DFT results

IrPt2S6 [C2/m], neutral S vacancy defect (next to 3 Pt), 27 atoms per supercell by r2SCAN+D3(BJ) => density of states within about 0.4 eV of the Fermi energy 0.385 states/eV per atom
Pu4As3P [Pm-3m], Zn dopant on a P site, 1 out of 4 by optPBE-vdW => density of states within about 0.4 eV of the Fermi energy 2.854 states/eV per atom, spin polarization near EF 96.58 %, total spin moment per cell 82.89 μB, maximum local spin moment 5.112 μB
InNiO3 [Pnma], (001) surface, 10.2 Å film by PBEsol => total magnetic moment per atom 0.07 μ_B/atom
SrMg2Pt [Cmcm], (001) surface, 16.2 Å film by PBEsol => work function Φ 3.23 eV
Pb2MoO5 [C2/m], H dopant on an O site (site 3 of 4), 1 out of 20 by PBEsol => total spin moment per cell 1 μB
NiBiTe(1 0 0) surface [Pmn2_1], 11.9 Å slab by rVV10 => work function Φ 4.70 eV
MnPt2Ag [P2/m] by PBEsol+DMFT => maximum long-time d-shell magnetic moment in the paramagnetic phase 3.921 μB, maximum instantaneous local moment of a d shell 4.032 μB
EuCdPb(11-20) surface [P6_3mc], 10.0 Å slab by PBEsol => mean nearest-neighbor separation 3.023 Å, geometric slab thickness excluding atomic radii 7.844 Å, shortest interatomic distance d_min 2.939 Å
TiCl2 [R3m], two-dimensional crystal, N = 3 layers by r2SCAN+D3(BJ) => valence band maximum below the vacuum level 4.37 eV
Co4PdNi3(0 1 0) surface [C2/m], 5.0 Å slab by r²SCAN => work function Φ 4.43 eV
Pb2Ti4O9F2 [C2/m], neutral O vacancy defect (site 3 of 5), 34 atoms per supercell by HSE06 => calculated widest band gap in the vicinity of the Fermi level 3.079 eV, calculated HOMO-LUMO gap 0.378 eV [expt.: undoped Pb2Ti4O9F2 (C2/m): band gap = 3.0 eV (powder, UV-visible diffuse reflectance)]
Y3PdZn3Ge2(10-10) surface [P-62m], 5.9 Å slab by r2SCAN+D3(BJ) => work function Φ 3.10 eV
Mn3Fe4Co [C2/m] by r2SCAN+rVV10 (remark: doubtful: the cell may not be fully relaxed) => density of states within about 0.4 eV of the Fermi energy 0.839 states/eV per atom, spin polarization near EF -45.82 %, maximum local spin moment 3.517 μB
Zr2TaSnSe8 [Pm], sheet, 2 layers by rVV10 => density of states within about 0.2 eV of the Fermi energy 0.272 states/eV per atom
CdZn3S4 [Cm], (010) surface, 9.6 Å film by GAM => electron affinity (EA) 3.58 eV
orthorhombic MnAl6 by HSEsol => density of states within about 0.4 eV of the Fermi energy 0.209 states/eV per atom
RhPt8Pd2 [C2/m], (100) surface, 6.8 Å film by LDA => density of states within about 0.2 eV of the Fermi energy 1.768 states/eV per atom
Ta4NbC4(0 0 1) surface [I4/m], 8.9 Å slab by HSE06 => work function Φ 3.66 eV
Pb3SeTe2(1 1 0) surface [P4/nmm], 9.6 Å slab by SCAN+rVV10 => electron affinity (EA) 3.83 eV
Au2Sb(0001) surface [P6_3/mmc], 4.3 Å slab by r²SCAN => mean nearest-neighbor separation 2.804 Å, geometric slab thickness excluding atomic radii 2.958 Å, shortest interatomic distance d_min 2.804 Å
Fe3Pd2 [P4/mmm] by rMS-RPBEl => formation energy -0.10 eV per atom
Cs2K2NiO4 [Cm] by HSE06 => V/N 21.8 Å³/atom
AgCuNiSn(0 1 0) surface [Ama2], 13.4 Å slab by HSEsol => calculated bandgap energy 0.00 eV
Cd3Zn3TeS3Se2 [Cm], neutral S vacancy (site 3 of 3), 36-atom cell, from the pure elements by r²SCAN => formation energy 2.78 eV